In the lab, TaS2 (P63/mmc) shows a work function of 5.6 eV.
Task: estimate the PBE+D3(BJ) result for a free-standing 2D crystal of TaS2 [R-3m] (4L).
Answer: E_vac − E_F 5.1 eV

Q: What does HSEsol give for a sheet of C (remark: doubtful)?
A: The E_vac − E_F is 4.3 eV.

Task: estimate the DFT (LDA) result for the L10-ordered MnGa (110) surface (5.6 Å thick film).
Answer: E_vac − E_F 4.7 eV

Task: estimate the DFT-PBEsol result for the (10-10) surface of alpha-Ta2C [P-3m1] (13.4 Å film).
Answer: E_vac − E_F 3.7 eV

Task: estimate the DFT (r2SCAN) result for the Ru2Pt (010) surface [Immm] (5.7 Å thick film).
Answer: E_vac − E_F 4.9 eV

Task: estimate the r²SCAN+D3(BJ) result for a free-standing 2D crystal of MoSeTe [P21/m] (5L).
Answer: E_vac − E_F 4.8 eV

Task: estimate the DFT-PBEsol result for the CoAgAl2 (110) surface [P4/mmm] (4.0 Å thick film).
Answer: E_vac − E_F 4.6 eV

Task: estimate the DFT (r2SCAN) result for the ordered W0.4Mo0.6 (100) surface [C2/m] (10.5 Å thick film).
Answer: E_vac − E_F 4.1 eV